Simulation summary

r2SCAN meta-GGA run on Sr2HfZn [P4/nmm] (remark: the magnetic order is undecided) finished: largest atomic moment = 0.02 μB, magnetisation = 0.01 T, size of the spin polarisation at Fermi level = 11 %
r2SCAN meta-GGA run on barium iridium oxide BaIrO4 [P-1, triclinic] (remark: the magnetic order is undecided) finished: largest atomic moment = 0.32 μB, magnetisation = 0.00 T, lead of parallel spins over the best other order = -1 meV per magnetic atom
r2SCAN+rVV10 run on aluminum tungsten oxide AlWO5 [P-421m, tetragonal] finished: largest atomic moment = 0.54 μB, magnetisation = 0.00 T, size of the spin polarisation at Fermi level = 0.00 %, lead of parallel spins over the best other order = -8 meV per magnetic atom
r2SCAN+U run on lutetium cobalt oxide [P63cm, hexagonal] (remark: the magnetic order is undecided) finished: largest atomic moment = 1.89 μB, magnetisation = 0.00 T, size of the spin polarisation at Fermi level = 0.00 %, lead of parallel spins over the best other order = 0.0 meV per magnetic atom
r2SCAN meta-GGA run on C1b MnPtSb finished: largest atomic moment = 4.12 μB, magnetisation = 0.81 T, size of the spin polarisation at Fermi level = 43 %, lead of parallel spins over the best other order = 125 meV per magnetic atom [measured: ordered moment = 4.02 μB (for Mn, XMCD sum rules), saturation magnetisation = 0.691 T (bulk value, approximate)]
r2SCAN meta-GGA run on Sc-Cd-Ga compound Sc2CdGa [Fm-3m, cubic] (remark: the magnetic order is undecided) finished: largest atomic moment = 0.10 μB, magnetisation = 0.04 T, size of the spin polarisation at Fermi level = 6 %, lead of parallel spins over the best other order = 0.6 meV per magnetic atom
r2SCAN meta-GGA run on cobalt titanium nitride CoTiN [P4/nmm, tetragonal] (remark: the magnetic order is undecided) finished: largest atomic moment = 1.88 μB, magnetisation = 0.67 T, size of the spin polarisation at Fermi level = 27 %, lead of parallel spins over the best other order = 2.1 meV per magnetic atom
r2SCAN+U run on NiTeO4 [P21212, orthorhombic] finished: largest atomic moment = 1.69 μB, magnetisation = 0.00 T, lead of parallel spins over the best other order = -7 meV per magnetic atom